Computed values

crystal & symmetry & case & functional & remark & top optical phonon [cm-1] & measured \\
\hline
RuWO5 & Amm2 & - & CHGNet 0.3.0 (machine-learned potential) & without LO-TO splitting & 738 & - \\
BiAsSe₂Te & R3m & on the lattice of BiSbSe2Te & PBE+D3(BJ) & without LO-TO splitting & 183 & - \\
Ca₂OI₂ & Cmmm & - & MACE-MPA-0+D3(BJ) (machine-learned potential) & without LO-TO splitting & 355 & - \\
ordered CuS₀.₅Se₀.₅ & R3m & - & PBE & without LO-TO splitting & 299 & - \\
rhombohedral NbKO₃ & R3m & -1.6% uniaxial strain along [11-20] & PBE & without LO-TO splitting & 614 & unstrained NbKO3 (R3m): highest zone-centre phonon 600 cm⁻¹ (A1(TO) frequency) \\
SnHf₅N₆ & C2/m & - & PET-OMat-S (machine-learned potential) & without LO-TO splitting & 511 & - \\
P & - & 2D slab & MS2 & without LO-TO splitting & 491 & - \\
GaBiSeTe₂ & R3m & - & optB88-vdW & without LO-TO splitting & 181 & - \\